Computed values

TaVSe5 (I4mm) | r²SCAN | density of states within about 0.2 eV of the Fermi level: 0.623 states/eV per atom
NiAg3 (I4/mmm) | EAM (force field) | lowest optical phonon at the zone centre (negative if imaginary): 115.5 cm⁻¹
K3Ca2SbO6 (Fddd) | PBEsol | calculated smallest direct gap: 2.909 eV
Ga4AsSb3 (P-43m) | PET-OMat-S (machine-learned potential) | volume: 28.4 Å³ per atom
Sc2In (P63/mmc), -2.4% (10-10) biaxial strain | r²SCAN | lattice constant c: 6.138 Å | density: 5.056 g/cm³ | mean distance to the nearest neighbour: 2.951 Å | shortest distance from In to its first shell of neighbours: 2.891 Å | longest distance from In to its first shell of neighbours: 3.379 Å | strain normal to the (10-10) plane: 1.840 % [lab value: unstrained Sc2In (P63/mmc): a = 5.05, c = 6.3 Å (powder)]
CsTlAs2F12 (P-1), -3.6% biaxial strain in the (001) plane | PBE | longest distance from Tl to its first shell of neighbours: 3.201 Å | strain normal to the (001) plane: 3.537 %
TlVF4 (C2/c) | PBE+U | largest spin moment on one atom: 1.900 μB
Sn2SSe2Te (P3m1) | PBE | density of states within about 0.2 eV of the Fermi level: 0.462 states/eV per atom
LaAgTi2O6 (P4/mmm) | PBEsol | energy of formation: -2.84 eV per atom
HfZr2NbO8 (R-3m), at 5 GPa | PBEsol | change in volume: -1.801 %
ordered Ge0.5Si2.5N4 (Pm), +1.6% (001) biaxial strain | PET-OMat-S (machine-learned potential) | energy relative to the unstrained cell: 7.218 meV/atom | mean in-plane stress, positive in tension: 6.498 GPa
γ-Ge3N4 (Fd-3m), +1.5% biaxial strain in the (001) plane | PBEsol | density: 6.414 g/cm³ | mean distance to the nearest neighbour: 1.931 Å | shortest distance from N to its first shell of neighbours: 1.911 Å | longest distance from N to its first shell of neighbours: 2.016 Å | strain normal to the (001) plane: -1.263 % [lab value: unstrained Ge3N4 (γ, spinel, Fd-3m): density 6.57 g/cm³]
antiperovskite Li3OF (Pm-3m) | LDA | lowest optical phonon at the zone centre (negative if imaginary): -192.7 cm⁻¹
TaW4Mo3 (Cmmm) | PBEsol | density of states within about 0.2 eV of the Fermi level: 0.459 states/eV per atom
YNbO4 (P-4m2), P = 6 GPa | revPBE | volume: 11.7 Å³ per atom [lab value: YNbO4 (C2/c) at ambient pressure: volume 12.22 Å³/atom (diffraction)]
Ba2TaIrO6 (P4/mmm) | rSCAN (remark: doubtful: it includes the strain energy of another functional's geometry) | energy of formation: -2.63 eV per atom
FeNiSi4 (R-3m) | MACE-MPA-0 (machine-learned potential) | bulk modulus: 147 GPa
MoReP2 (P-3m1) | LDA | volume: 13.8 Å³ per atom
In2AlP3 (P3m1), +1% (11-20) biaxial strain | PBE (remark: doubtful) | mean electronic relative permittivity: 10.25 | long-wavelength refractive index (mean over directions): 3.202
WMoSeS2Te, nanosheet, uniaxially strained by +1.6% along a shortest lattice vector | HSE06@PBE | calculated smallest direct gap: 2.141 eV
vacancy-ordered double perovskite Cs2SnCl6 | CHGNet 0.3.0 (machine-learned potential) | volume: 35.1 Å³ per atom [lab value: volume 30.78 Å³/atom (diffraction)]
Sr2ZrTiO6 (Amm2) | rigid-ion Morse (force field) (remark: doubtful; without LO-TO splitting) | top optical phonon: 963 cm⁻¹
AlB3N4 (Pmm2), P = 1.5 GPa | r2SCAN+D3(BJ) | volume: 9.6 Å³ per atom
Zn4GeSi3P8 (P-4) | MACE-MPA-0+D3(BJ) (machine-learned potential) | energy of formation: -0.28 eV per atom